Calculations on ZrTiFe₂Ir₂In₂ (#115) with r2SCAN meta-GGA yield a V/N of 16 A^3/atom. Calculations on LaCoGe₃ (#107) (under biaxial strain of +2% in the (001) plane) with r2SCAN meta-GGA yield a V/N of 19 A^3/atom. Experiment gives unstrained LaCoGe3 (I4mm) a volume of 18.67 Å³/atom (diffraction). With r2SCAN meta-GGA, we obtain for HgSiSe (#11) a V/N of 24 A^3/atom. Calculations on thortveitite-type scandium digermanate (external pressure of 3 GPa) with DFT-LDA yield a V/N of 12 A^3/atom. Calculations on Cu₂SiSe₄ (#121) with SOGGA yield a V/N of 21 A^3/atom. Calculations on NaCl-type mercury(II) telluride (external pressure of 2 GPa) with r2SCAN meta-GGA yield a V/N of 27 A^3/atom. In experiments on HgTe (F-43m) at ambient pressure, the volume is 33.70 Å³/atom (diffraction). With r2SCAN meta-GGA, we obtain for BaYCu₂Ga₂ (#164) (+2.4% [11̄00] uniaxial strain) a V/N of 23 A^3/atom. Calculations on Mn2AlB2 MAB phase (Cmmm) (-1% uniaxial strain along [001]) with HSE06 hybrid DFT yield a V/N of 9 A^3/atom. When unstrained Mn2AlB2 (Cmmm) is measured, the volume is 9.35 Å³/atom (diffraction). Calculations on SbScSeTe2 (R3m) with rev-vdW-DF2 yield a V/N of 29 A^3/atom. With r2SCAN meta-GGA, we obtain for dicobalt boride (Co₂B) (#140) (spin-paired calculation) a V/N of 8 A^3/atom. In experiments on Co2B (I4/mcm), the volume is 8.85 Å³/atom (diffraction). With PET-OMAD-S (machine-learned potential), we obtain for Pt₃O₈ (#148) (under biaxial strain of +1% in the (0001) plane) a V/N of 11 A^3/atom. With GFN1-xTB (tight binding), we obtain for B₂PAs (#160) (under biaxial strain of -2.4% in the (101̄0) plane) a V/N of 12 A^3/atom.